Calculated properties

Within DFT (PBEsol), K₃NiO₂ (#136) (-3% biaxial strain in the (110) plane) is found to have a volume per atom of 20 Å^3/atom. In experiments on unstrained K3NiO2 (P41212), the volume is 21.34 Å³/atom (diffraction).
Pb₃Au₂Hg₂Sb₄ (#164) was studied in DFT (PBEsol), where its volume per atom equals 27 Å^3/atom.